DFT results

| formula | symmetry | experiment | method | remark | theoretical bandgap [eV] |
|---|---|---|---|---|---|
| Sr2LuReO6 | P-1 | - | DFT-r2SCAN | - | 0.0 |
| InCl2F | Immm | - | DFT-HSE06 | - | 4.8 |
| Sc3SnSe2 | Immm | - | DFT-r2SCAN | - | 0.0 |
| BaAgInF6 | P312 | - | DFT-HSE06 | - | 4.4 |
| La5Si3P | P63/mcm | - | DFT-r2SCAN | - | 0.0 |
| Cs3Np3SnS8 | R-3m | - | DFT-HSE06 | - | 0.0 |
| Rb2Cu2MnTe4 | C2/m | - | r2SCAN+rVV10 | - | 0.0 |
| Rb3(O2)F5 | Cc | - | DFT-HSE06 | - | 2.9 |
| Ta2RhC | R-3m | - | DFT-r2SCAN | - | 0.0 |
| RbNiScF6 | Imma | - | r2SCAN+U | - | 4.9 |
| K2GeS6O21 | P-3 | - | DFT-HSE06 | - | 6.2 |
| Mg2PdGa3 | P63/mmc | - | DFT-r2SCAN | - | 0.0 |
| VP4 | C2/c | - | DFT-HSE06 | - | 0.0 |
| C14H12Cl6Si2 | P-1 | - | DFT-HSE06 | - | 5.1 |
| AgBiO2 | C2/m | - | DFT-HSE06 | - | 2.5 |
| YbMgCdP2 | P3m1 | - | DFT-HSE06 | - | 1.3 |
| PrZr3F15 | R3m | - | DFT-HSE06 | 4f levels left out | 8.3 |
| Sc2Ag4In3 | P-3m1 | - | DFT-r2SCAN | - | 0.0 |
| Sc4MgCo | F-43m | - | DFT-r2SCAN | - | 0.0 |
| TiPtSi | P21/m | - | DFT-r2SCAN | - | 0.0 |
| PaTiO4 | P2/c | - | DFT-HSE06 | - | 1.5 |
| B2AsP | I-42d | - | GW (G0W0 from r2SCAN) | - | 2.0 |
| C8H8O2S2 | P-1 | - | DFT-HSE06 | - | 1.9 |
| Li4FeP6O18 | P1 | - | r2SCAN+U | - | 3.6 |
| PbAlAtO6 | P312 | - | DFT-HSE06 | - | 1.3 |
| ordered ZnSe0.75S0.25 | P-43m | - | DFT-HSE06 | - | 2.6 |
| ScHf2Ga9 | P4/mmm | - | DFT-r2SCAN | - | 0.0 |
| Co4InO8 | C2/m | - | DFT-HSE06 | - | 2.2 |
| Sr5ZrTi4O15 | P4/mmm | SrTi0.8Zr0.2O3 (alloy, Pm-3m): band gap 3.19 eV (nanostructure, UV-visible absorption onset) | DFT-HSE06 | - | 3.3 |
| Rb2ScInTe4 | I-42m | - | DFT-HSE06 | - | 2.7 |
| RbNiPdF6 | C2 | - | DFT-HSE06 | - | 2.8 |
| Cs4US4 | I-42m | - | DFT-HSE06 | - | 3.0 |